Computed values

Crystal  Space group  Case  Functional  Remark  Result  experiment
CsPSSe2  Immm  -0.8% uniaxial deformation along [100]  HSE06  -  computed VBM–CBM gap 2.37 eV  -
Ag8Al  I4/mmm  -  SevenNet-l3i5 (machine-learned potential)  -  bulk modulus B0 92 GPa  -
ordered Sr0.5Ca1.5Zn  P4/mmm  -  PET-OMAD-S (machine-learned potential)  -  lowest zone-centre optic mode frequency (negative when imaginary) 49.70 1/cm  -
CsKWO2F4  Cm  -  r2SCAN+D3(BJ)-ATM  -  mean electronic dielectric constant ε∞ 2.486; orientationally averaged refractive index in the long-wavelength limit 1.577  -
Si3C  R3m  at p = 5 GPa  SevenNet-l3i5 (machine-learned potential)  -  volume 14.2 Å³ per atom  -
zinc-blende ZnS  F-43m  +2.25% shear strain between [110] and [001]  HSE06  -  computed VBM–CBM gap 3.23 eV  unstrained ZnS (zincblende, F-43m): band gap = 3.66 eV (300 K)
BaCaBi2O4I2  Amm2  +2% biaxial strain in the (001) plane  SevenNet-0 (machine-learned potential)  -  volume 25.0 Å³ per atom  -
B4 MgSe  -  -  r²SCAN  -  average κL at 300 K 25.40 W/(m·K); κL (⊥ c, 300 K) 24.30 W/(m·K); c-axis lattice thermal conductivity at 300 K 27.61 W/(m·K); mean κ_lat of the monoisotopic crystal at T = 300 K 28.17 W/(m·K)  -
AlN  F-43m  -  GLLB-SC  -  computed VBM–CBM gap 6.00 eV  band gap = 5.34 eV (zincblende)
CaSnI4  C2/m  -  OFR2  -  directionally averaged hole effective mass (harmonic mean) 0.691 mₑ  -
beta-ZrSi  -  +3% (010) biaxial strain, out-of-plane dimension fixed  r²SCAN  without LO-TO splitting  highest Γ-point phonon frequency 344 1/cm  -
ZnPbO3  R32  -  r²SCAN  -  ρ_calc 8.631 g/cm3; avg. NN distance rNN 2.089 Å; a-axis lattice constant 5.415 Å; lattice parameter c 14.57 Å; mean bond length between the Pb site and its 6 nearest neighbours 2.196 Å  -
Au2CrO2  P-3m1  (0001) plane strained biaxially by +1%  r2SCAN+rVV10  doubtful  average DOS within approximately ±0.2 eV of the Fermi level 0.355 states/eV per atom  -
CoCN2  P63/mmc  -  PBEsol  doubtful: the cells may be in different spin or electronic states, so their differences needn't come from the stated change  computed VBM–CBM gap 0.00 eV  -
Na2SnCl6  P-31m  -  SevenNet-0 (machine-learned potential)  -  maximum zone-centre vibrational frequency of the computational cell 278.2 1/cm  -
MoAl3  P4/mmm  -  OFR2  -  volume 15.4 Å³ per atom  MoAl3 (Cm): volume = 15.11 Å³/atom (diffraction)
ZrSn2S3Se3  P3m1  (0001) plane strained biaxially by -1%  HSE06+D3(BJ)  without LO-TO splitting  highest Γ-point phonon frequency 356 1/cm  -
TaTiRu10  Imm2  -  AM05  doubtful: it includes the strain energy of another functional's geometry  enthalpy of mixing ΔH_mix from the P-62m end members TaRu5 and TiRu5 2.657 meV atom⁻¹  -
Rb2KInBr4  P2/m  -  PBEsol  without LO-TO splitting  highest Γ-point phonon frequency 118 1/cm  -
CsAgF5  C2/m  -  PBEsol  doubtful  a-axis lattice constant 11.04 Å  -
3R-CuAlO2  -  +1% uniaxial deformation along [0001]  r²SCAN  -  volume 10.0 Å³ per atom  unstrained CuAlO2 (R-3m): volume = 10.04 Å³/atom (diffraction)
Mg4IrPtIn2  P-6m2  -  rev-vdW-DF2  -  computed VBM–CBM gap 0.00 eV  -
CuCd2GaTe4  I-4  -  PET-MAD-S 1.6 (machine-learned potential)  -  lowest zone-centre optic mode frequency (negative when imaginary) 44.22 1/cm  -
LaYPd4Al2  P-6m2  -  MGGAC  -  average DOS within approximately ±0.2 eV of the Fermi level 0.530 states/eV per atom  -